PBE+D3(BJ) gives B1 KF (+2% [001] uniaxial strain, lateral dimensions fixed) a lowest zone-centre optic mode frequency (negative when imaginary) of 153.4 cm-1, a ⟨ε_∞⟩ of 1.972, a direction-averaged n(0) of 1.404 and a double refraction (n_e − n_o) of 0.000. When unstrained KF (Fm-3m) is measured, the electronic permittivity is 1.8 (from n squared). When unstrained KF (rock-salt, Fm-3m) is measured, the refractive index is 1.3629 (at 589 nm). PET-MAD-S 1.6+D3(BJ) (machine-learned potential) predicts that rhombohedral BaTiO3 (biaxially strained by +1.5% in the (0001) plane) has an average volume per atom of 13.2 Å³ per atom. Measurements on unstrained BaTiO3 (R3m) find a volume of 12.84 Å³/atom (diffraction). PET-OMat-S+D3(BJ) (machine-learned potential) gives the gallium scandium aluminum nitride GaScAlN3 (Imm2) a bulk modulus K of 233 GPa. rev-vdW-DF2 predicts that Mo4SeTe7 (P3m1) (biaxially strained by +1.5% in the (0001) plane) (remark: doubtful) has a strain energy of 5.083 meV/atom. HSE predicts that Mg4Te3Se (P-43m) has a theoretical minimum vertical band gap of 2.886 eV. SCAN gives HfSi2C3 (I-4m2) a theoretical VBM–CBM gap of 0.62 eV. r²SCAN gives the zirconium sulfide ZrS2 (Pca2_1) (uniaxial [100] strain of -0.75%) a harmonic average of the effective mass of holes over crystal directions of 0.483 m₀, a strain energy of 0.552 meV/atom and a uniaxial tensile stress (negative in compression) of -1.177 GPa. r²SCAN gives CuCo2S4 (Fd-3m) an average DOS within approximately ±0.4 eV of the Fermi level of 0.435 states/eV per atom. revTPSS predicts that YPbPI2 (P-6m2) has a theoretical minimum vertical band gap of 0.881 eV. PET-MAD-S 1.6 (machine-learned potential) predicts that the zirconium tantalum silicide ZrTa7Si8 (Pmmm) (remark: without LO-TO splitting) has a maximum zone-center phonon frequency (no LO-TO splitting) of 428 cm-1. GGA-PBEsol predicts that In2TeS (R-3m) (at 0.5 gigapascals) has an average volume per atom of 24.9 Å³ per atom. GGA-PBE gives ZrTi2Si2Ge (Cmmm) a cell parameter a of 3.760 Å, a lattice parameter b of 4.585 Å, a c-axis length of 11.39 Å, a ρ of 5.340 g/cm³, a mean NN distance of 2.627 Å and a minimum first-shell coordination distance d_min of Zr of 2.760 Å. PET-MAD-S 1.6 (machine-learned potential) predicts that the lead palladium cobalt oxide PbPdCo2O4 (P2/m) has a bulk modulus K of 182 GPa. GGA-PBEsol predicts that PbSbAsO6 (P-31c) (biaxially strained by -2.4% in the (0001) plane) has a cell parameter a of 5.016 Å, a c-axis length of 11.09 Å, a ρ of 6.874 g/cm³, a mean NN distance of 1.940 Å, a minimum first-shell coordination distance d_min of Sb of 1.983 Å and a maximum first-shell Sb–neighbour separation r_max of 1.983 Å. GGA-PBE gives the tin germanide SnGe (I-4m2) (uniaxial [110] strain of +1.2%) (remark: doubtful) a strain energy of 1.035 meV/atom. GGA-PBEsol gives scheelite-type AgTcO4 (I41/a) (+3% uniaxial strain along [001], other dimensions held) a theoretical minimum vertical band gap of 1.756 eV. EAM (force field) gives Pd3Cu (Cmmm) (remark: without LO-TO splitting) a maximum zone-center phonon frequency (no LO-TO splitting) of 232 cm-1. GGA-PBE predicts that the lead tin titanium oxide Pb3SnTi2O9 (Cmmm) (at 1.5 gigapascals) has a theoretical minimum vertical band gap of 2.301 eV. GGA-PBEsol predicts that wurtzite InN (P63mc) (remark: doubtful) has a second-order elastic constant C44 of 47.15 GPa, a Poisson's ratio ν_H in the Hill approximation of 0.328, an empirical Vickers hardness estimate of 7.996 GPa, a polycrystalline longitudinal sound velocity of 5.457 km s⁻¹, a v_t (polycrystal) of 2.761 km s⁻¹ and a θ_D from elastic constants of 370.4 K. In experiments on it, the Vickers hardness is 11.2 GPa and the Debye temperature is 660 K (wurtzite, calorimetric, calorimetry). In experiments on InN (P63mc), the C44 is 55 GPa (film, grazing-incidence inelastic x-ray scattering). GGA-PBE gives the yttrium scandium fluoride YSc2F9 (Cmmm) (remark: doubtful) a harmonic average of the effective mass of holes over crystal directions of 6.187 m₀. LDA gives the cesium vanadium molybdenum oxide CsVMo2O8 (P-3m1) (at 8 gigapascals) a maximum atom-resolved spin moment of 1.195 Bohr magnetons. r2SCANh gives Ga2AlPAs2 (Imm2) a theoretical VBM–CBM gap of 2.12 eV. SevenNet-0 (machine-learned potential) gives Mo4MnFeB4 (P4/m) (+3% biaxial strain in the (001) plane) an average volume per atom of 10.8 Å³ per atom. r²SCAN predicts that Cd5S3Se2 (R3m) (biaxially strained by +2% in the (0001) plane) has a cell parameter a of 4.311 Å, a c-axis length of 50.92 Å, a ρ of 4.962 g/cm³, a mean NN distance of 2.580 Å, a minimum first-shell coordination distance d_min of Cd of 2.551 Å and a maximum first-shell Cd–neighbour separation r_max of 2.663 Å.